First-principles data

At the r2SCAN level, Co₂Al (P4/mmm) shows a K0 of 183 GPa. At the r²SCAN+rVV10 level, TmMgZn (P6̄2m) shows a cell volume per atom of 21.4 A^3/atom. According to r2SCAN, the (011̄2) surface plane of InF₃ (indium(III) fluoride) (R3̄c) has a γ_surf of 0.78 J/m2. According to derived from G0W0 from HSE06, Ga₂Al₄O₉ (P3̄c1) has a band gap increase from HSE06 to G0W0 of 1.61 eV. At the r2SCAN level, ErMnSi (Pnma) (remark: 4f moments left out) shows a net magnetic moment μ of 0.00 Bohr magnetons per atom. According to PBEsol, Zr₅Sn₃(112̄2) surface (P6₃/mcm) has an E_vac − EF of 3.87 eV. According to r2SCAN, Zr₃Zn₁₁(013) surface (Immm) (remark: perhaps lowered by a distortion) has a γ_surf of 1.64 J/m2. According to r2SCAN, VCoB₃(101) surface (Cmcm) (NM calculation) has a γ_surf of 2.65 J/m2. According to optB86b-vdW, Pd₂SeI₂ (I4₁/amd) has a cell volume per atom of 34.4 A^3/atom. At the r2SCAN level, Fe₃Ni₁₂Ge (P4/mmm) shows a cell volume per atom of 10.9 A^3/atom. According to r²SCAN+rVV10, KGe₂N₃(010) surface (Cmc2₁) has a γ_surf of 1.34 J/m2. According to r2SCAN, Fe5Al4 (I4/mmm) has a ρ_calc of 5.53 g/cm3, an energy relative to competing phases of 71 meV atom⁻¹, a cohesive energy of the solid of 4.36 eV/atom and a DOS at the Fermi level of 0.49 per eV per atom. At the r2SCAN level, NaHgSb (P6₃mc) shows a formation enthalpy of -0.35 eV/atom. According to r2SCAN, Fe₃NiP₂ (P6̄2m) has a max. atomic moment of 2.42 Bohr magnetons, a saturation magnetization of 0.00 T, an unsigned degree of spin polarisation at EF of 0.00 % and a min(E_non-FM) − EFM of -22 meV per magnetic atom. At the r2SCAN level, LiBaH3 (Pm-3m) shows a ρ_calc of 3.82 g/cm3, an energy relative to competing phases of -58 meV atom⁻¹ and a cohesive energy of the solid of 2.75 eV/atom. Measurements on it find a density of 3.756 g/cm³ (perovskite, X-ray powder diffraction). According to G0W0 from r²SCAN, before the exciton, Cs3YF6 (I4/mmm) has a theoretical Eg (G0W0, no excitonic correction) of 9.37 eV. According to r2SCAN, SrH₂ (strontium hydride) (Fm3̄m) has a theoretical smallest direct gap of 3.30 eV. At the r2SCAN level, L12 ZrRh₃ (Pm3̄m) shows a cell volume per atom of 15.2 A^3/atom. Experiment gives it a volume of 15.06 Å³/atom (diffraction). According to r²SCAN+DMFT at 600 K with a fixed double counting, CoNi6Al (P4/mmm) has a smaller of the magnetic-ion shares of the valence and conduction band edge states in DMFT, taken as 0 when no gap exists or a wide band sets it of 0.00 % and a DMFT lasting moment m averaged over the Co sites of 1.08 Bohr magnetons. According to r2SCAN, Li₃Pd₄Bi (Pmma) has a K0 of 89 GPa. According to HSE06, PoO2 (Fm-3m) has a HSE06 bulk modulus of 196 GPa, a shear modulus (HSE06) of 88.2 GPa and an E (HSE06) of 230 GPa. According to r2SCAN, RbMg₄Sn₃(001) surface (P4/mmm) has an E_vac − EF of 2.89 eV. At the r2SCAN level, Pd₄InSi(013) surface (Pnma) shows a γ_surf of 1.39 J/m2. According to r2SCAN, ThGeTe (I4/mmm) has a formation enthalpy of -1.13 eV/atom.